DFT results

monoclinic Cu2HgSiSe2Te2 (C2)
functional: DFT-r2SCAN
a-axis lattice constant: 12.72 Å
b: 5.966 Å
c lattice constant: 5.944 Å

tetragonal W-Mo-Al compound W2MoAl (P4_2/mmc), indium on the aluminum site, 1/8 substitution
functional: DFT-r2SCAN
a-axis lattice constant: 5.004 Å
c lattice constant: 4.938 Å
mean dopant-site bond length (CN = 12): 2.833 Å
relative change in volume per atom: 1.098 %

triclinic mercury zinc telluride (HgZn6Te7) (P1), iodine on the tellurium site (site 1 of 7), 1/14 substitution
functional: DFT-r2SCAN
a-axis lattice constant: 4.354 Å
b: 7.593 Å
c lattice constant: 13.32 Å
mean dopant-site bond length (CN = 4): 2.976 Å
relative change in volume per atom: 1.855 %

hexagonal calcium cobalt antimonide (CaCo6Sb4) (P-6m2)
functional: DFT-PBEsol
a-axis lattice constant: 7.144 Å
c lattice constant: 3.861 Å

titanium cobalt germanide (TiCoGe), slab model of the (10-10) surface, thickness t ≈ 10 Å (ordered-cell indices)
functional: DFT-PBEsol
a-axis lattice constant: 3.967 Å
b: 5.962 Å
nearest-neighbor distance averaged over all atoms: 2.395 Å
z_max − z_min of the atomic positions: 9.234 Å

Pd12CuIn3 (P4/mmm), Ag substituting for Pd (site 1 of 5), 1 in 24
functional: DFT-r2SCAN
a-axis lattice constant: 4.015 Å
c lattice constant: 15.47 Å
mean dopant-site bond length (CN = 12): 2.757 Å
relative change in volume per atom: 0.468 %

hexagonal Sr-Pd-Ga compound SrPd2Ga3 (P6/mmm), zirconium on the strontium site, 16.7% Zr doping
functional: DFT-r2SCAN
a-axis lattice constant: 5.468 Å
c lattice constant: 4.210 Å
mean dopant-site bond length (CN = 18): 3.286 Å
relative change in volume per atom: -2.367 %

orthorhombic Nb-Cr-Co compound NbCrCo (Amm2)
functional: DFT-r2SCAN
a-axis lattice constant: 7.984 Å
b: 4.794 Å
c lattice constant: 8.162 Å

monoclinic tungsten boride (W4B3) (C2/m)
functional: DFT-r2SCAN
a-axis lattice constant: 11.34 Å
b: 3.087 Å
c lattice constant: 4.686 Å
ρ_calc: 15.84 g cm⁻³
nearest-neighbor distance averaged over all atoms: 2.057 Å
conventional unit-cell parameter β: 100.9 deg

rhombohedral Ca-Ni compound CaNi3 (R-3m)
functional: DFT-r2SCAN
a-axis lattice constant: 4.950 Å
c lattice constant: 24.08 Å
ρ_calc: 6.322 g cm⁻³
nearest-neighbor distance averaged over all atoms: 2.519 Å
Ca–neighbour distance averaged over the 16 closest atoms: 3.010 Å
experiment: a = 5.052, c = 24.45 Å (trigonal, hexagonal setting, powder, X-ray diffraction)

Cs2Mo3As3 (P-6m2), Pb substituting for As (site 2 of 2), 1 in 12
functional: DFT-r2SCAN
a-axis lattice constant: 10.94 Å
c lattice constant: 4.460 Å
mean dopant-site bond length (CN = 4): 2.960 Å
relative change in volume per atom: 1.851 %

tetragonal vanadium molybdenum oxide (VMoO5) (P4/n)
functional: DFT-PBEsol
a-axis lattice constant: 6.573 Å
c lattice constant: 4.443 Å
experiment: a = 6.608 Å

orthorhombic zirconium cobalt phosphide (ZrCo2P2) (Fmmm)
functional: DFT-r2SCAN
a-axis lattice constant: 5.227 Å
b: 5.229 Å
c lattice constant: 9.253 Å
ρ_calc: 7.118 g cm⁻³
nearest-neighbor distance averaged over all atoms: 2.323 Å
Zr–neighbour distance averaged over the 16 closest atoms: 2.905 Å

cubic rubidium potassium iridium hydride (RbK2IrH6) (Fm-3m)
functional: DFT-r2SCAN
a-axis lattice constant: 8.499 Å

triclinic In6AlP6As (P1)
functional: DFT-r2SCAN
a-axis lattice constant: 4.150 Å
b: 7.184 Å
c lattice constant: 12.46 Å

tetragonal calcium indium gallium nitride (Ca2InGaN2) (P4mm)
functional: DFT-r2SCAN
a-axis lattice constant: 3.610 Å
c lattice constant: 7.843 Å

monoclinic lutetium scandium tantalum oxide (LuScTa2O8) (P2)
functional: DFT-r2SCAN
a-axis lattice constant: 4.919 Å
b: 5.714 Å
c lattice constant: 5.180 Å
ρ_calc: 8.103 g cm⁻³
nearest-neighbor distance averaged over all atoms: 1.966 Å
conventional unit-cell parameter β: 92.49 deg

Mg2PtPd (Cmmm)
functional: DFT-r2SCAN
a-axis lattice constant: 6.046 Å
b: 6.832 Å
c lattice constant: 3.008 Å

monoclinic copper indium oxide (Cu3InO6) (C2/m)
functional: DFT-r2SCAN
a-axis lattice constant: 6.862 Å
b: 9.666 Å
c lattice constant: 3.137 Å

tetragonal Ta-Ir-Al compound TaIr4Al5 (P4/mmm)
functional: DFT-r2SCAN
a-axis lattice constant: 2.955 Å
c lattice constant: 16.07 Å

Rb4Cl3Br (I4/mmm)
functional: DFT-HSE06
a-axis lattice constant: 6.749 Å
c lattice constant: 13.47 Å

hexagonal Hf3GeN2 (P6_3/mmc)
functional: DFT-r2SCAN
a-axis lattice constant: 3.183 Å
c lattice constant: 19.03 Å

Ba2IrO4 (P4/mmm)
functional: DFT-r2SCAN
remark: not the ground state
a-axis lattice constant: 6.076 Å
c lattice constant: 3.634 Å

monoclinic Nb2W2S5Te3 (Pm)
functional: rVV10
a-axis lattice constant: 5.945 Å
b: 3.428 Å
c lattice constant: 13.19 Å

GeSiN2O (Pc), Cl substituting for O (next to 1 Ge and 1 Si), 1 in 8
functional: DFT-HSE06
a-axis lattice constant: 5.127 Å
b: 8.219 Å
c lattice constant: 5.779 Å
mean dopant-site bond length (CN = 2): 2.431 Å
relative change in volume per atom: 2.142 %

Y2PdCu3Ga4 (C222)
functional: DFT-r2SCAN
a-axis lattice constant: 5.797 Å
b: 5.814 Å
c lattice constant: 10.17 Å

cubic In-Ni-Bi compound InNiBi (F-43m)
functional: DFT-r2SCAN
a-axis lattice constant: 6.386 Å

tetragonal mercury tin arsenide (HgSnAs2) (I-42d), antimony on the tin site, 1/8 substitution
functional: DFT-r2SCAN
a-axis lattice constant: 6.173 Å
c lattice constant: 12.08 Å
mean dopant-site bond length (CN = 4): 2.683 Å
relative change in volume per atom: 0.797 %

orthorhombic potassium platinum antimonide (K2PtSb2) (Cmcm)
functional: DFT-r2SCAN
a-axis lattice constant: 7.073 Å
b: 14.38 Å
c lattice constant: 6.521 Å
ρ_calc: 5.176 g cm⁻³
nearest-neighbor distance averaged over all atoms: 2.974 Å
min. internuclear distance: 2.669 Å

orthorhombic Cd3ZnSeTe3 (Pmm2), antimony on the tellurium site (next to 3 Cd and 1 Zn), 1/12 substitution
functional: DFT-r2SCAN
a-axis lattice constant: 4.444 Å
b: 8.928 Å
c lattice constant: 6.406 Å
mean dopant-site bond length (CN = 4): 2.713 Å
relative change in volume per atom: -0.237 %

InSnVBr6 (P312), S substituting for Br, 1 in 18
functional: DFT-r2SCAN
a-axis lattice constant: 7.099 Å
c lattice constant: 6.715 Å
mean nearest-neighbor distance d_NN of the dopant site: 2.190 Å
relative change in volume per atom: -2.826 %

orthorhombic Ba-Au-Ag compound Ba3Au3Ag2 (Cmcm)
functional: DFT-r2SCAN
a-axis lattice constant: 4.794 Å
b: 11.92 Å
c lattice constant: 16.86 Å
ρ_calc: 8.402 g cm⁻³
nearest-neighbor distance averaged over all atoms: 3.037 Å
min. internuclear distance: 2.810 Å